Calculated properties

| crystal | symmetry | system | theory | remark | result | measured |
|---|---|---|---|---|---|---|
| HfFeCo3Ni3 | #99 | - | PBE | - | net magnetization 0.98 μB per atom | - |
| Sc2AuCdGe2 | #25 | - | rSCAN | - | DOS within ~0.2 eV of EF 0.464 states/eV per atom | - |
| HfSSe | - | 2D sheet | HSE06 | - | calculated Eg 1.39 eV | - |
| Hf3TiN4 | P21/m | -2.4% biaxial strain in the (100) plane | PBEsol | - | DOS within ~0.4 eV of EF 0.318 states/eV per atom; energy difference ΔE with respect to the unstrained lattice 22.98 meV atom⁻¹; ⟨σ∥⟩ (tension positive) -14.27 GPa | - |
| GdYN2 | #187 | at 10 GPa | PBEsol | - | largest local spin magnetic moment μ_spin 6.752 μ_B | - |
| Li2CoCl4 | #65 | - | r²SCAN | - | mean atomic volume 18.8 A^3/atom | - |
| pyrite-type PdS2 | #205 | - | r2SCAN+rVV10 | - | mean atomic volume 17.1 A^3/atom | PdS2 (Pbca): volume = 18.99 Å³/atom (diffraction) |
| SrAu5 | P6/mmm | - | PET-OMAD-S (machine-learned potential) | - | mean atomic volume 20.6 A^3/atom | volume = 21.10 Å³/atom (diffraction) |
| MoPb2 | #181 | -1.5% uniaxial strain along [1-100] | MACE-MPA-0 (machine-learned potential) | - | mean atomic volume 22.4 A^3/atom | - |
| CoCu | #166 | - | r²SCAN | doubtful: it includes the strain energy of another functional's geometry | relative energy E_rel (reference: Cmmm structure) -40.31 meV atom⁻¹ | - |
| FeCo2 | C2/m | - | PBEsol | - | mean atomic volume 10.7 A^3/atom | - |
| L12 CoNi3 | - | - | LDA | - | DOS within ~0.2 eV of EF 1.528 states/eV per atom; average band velocity magnitude at EF 2.332 10⁵ m/s; near-EF spin polarization -78.09 %; largest local spin magnetic moment μ_spin 1.644 μ_B | CoNi3 (alloy, Fm-3m): ordered moment = 1.9 μB (for Co, neutron diffuse scattering) |
| HfSnO4 | #8 | - | r²SCAN | - | static εr 10.5 | - |
| AgCuCl2 | P3m1 | at 2 GPa | PBE+D4 | - | lowest zone-center optical phonon frequency (negative if imaginary) 51.56 cm^-1 | - |
| C2Si | #156 | -3.6% biaxial strain in the (0001) plane, other dimensions held | HSE06@PBE | - | calculated direct band gap 3.938 eV | - |
| HfGe2 | Cmcm | +3% shear strain between [010] and [001] | SevenNet-0 (machine-learned potential) | - | energy difference ΔE with respect to the unstrained lattice 1.579 meV atom⁻¹; shear stress 0.970 GPa | - |
| Sr2ZrPbO6 | Fm-3m | - | MACE-MPA-0 (machine-learned potential) | - | vL (polycrystal) 6.031 km/s; transverse sound velocity vt of the polycrystalline aggregate 3.255 km/s; θD from the mean sound velocity 436.6 K | - |
| C54 TiSi2 | Fddd | +0.75% biaxial strain in the (001) plane | PBE | - | maximum first-shell bond length around titanium 2.804 Å; out-of-plane strain normal to (001) -0.232 % | - |
| Sr2PbO4-type Cd2SnO4 | - | - | PBE | - | calculated Eg 0.38 eV | - |
| SnSe | - | sheet | GLLB-SC | doubtful | me* 0.13 m_0 | - |
| ordered MoS0.75Se0.5Te0.75 | #6 | - | PET-OMAD-S+D3(BJ) (machine-learned potential) | - | Hill-averaged shear modulus GH 38.02 GPa; Young's modulus (Voigt–Reuss–Hill average) 96.56 GPa; Voigt-Reuss-Hill Poisson ratio ν_VRH 0.270 | - |
| Sn2RuTaO6 | #225 | - | PBE | - | net magnetization 0.07 μB per atom | - |
| GeSi2O6 | C2 | +1% biaxial strain in the (001) plane, other dimensions held | PBEsol | - | energy difference ΔE with respect to the unstrained lattice 0.279 meV atom⁻¹; ⟨σ∥⟩ (tension positive) 0.758 GPa | - |
| WMo2GeSi5 | #8 | -1.2% uniaxial strain along [010] | r²SCAN | - | maximum first-shell bond length around germanium 2.667 Å; average strain perpendicular to the loading direction 0.168 % | - |
| WVN2 | #25 | - | LDA (VWN) | - | DOS within ~0.2 eV of EF 0.482 states/eV per atom; average band velocity magnitude at EF 3.956 10⁵ m/s | - |
| Ge3N4 | I-43d | - | PBE | without LO-TO splitting | top zone-centre optical mode 808 cm^-1 | Ge3N4 (Fd-3m): highest zone-centre phonon = 854 cm⁻¹ (polycrystal, Raman) |
| ZrWMo | #74 | +1% biaxial strain in the (001) plane, other dimensions held | PBEsol | - | nearest-neighbor distance averaged over all atoms 2.834 Å; d_min(Mo–first shell) 2.684 Å; maximum first-shell bond length around molybdenum 2.685 Å | - |
| rock-salt AgCl | Fm-3m | started as rocksalt | MACE-MPA-0+D3(BJ) (machine-learned potential) | - | mean atomic volume 21.1 A^3/atom | volume = 21.33 Å³/atom (diffraction) |
| Hf3Nb3CrN7 | Cm | +1.5% biaxial strain in the (010) plane, other dimensions held | SevenNet-0 (machine-learned potential) | - | energy difference ΔE with respect to the unstrained lattice 9.628 meV atom⁻¹; ⟨σ∥⟩ (tension positive) 8.940 GPa | - |
| Ag2NiSn | #31 | -2.4% biaxial strain in the (010) plane, other dimensions held | PET-OMat-S (machine-learned potential) | - | energy difference ΔE with respect to the unstrained lattice 13.81 meV atom⁻¹; ⟨σ∥⟩ (tension positive) -5.804 GPa | - |
| NbNO | #109 | -1.5% biaxial strain in the (001) plane | PET-MAD-S 1.6 (machine-learned potential) | - | mean atomic volume 12.9 A^3/atom | unstrained NbNO (P21/c): volume = 10.65 Å³/atom (diffraction) |
| CsPbI2Br perovskite | P4/mmm | - | PBEsol | - | heat of formation -1.23 eV/atom | - |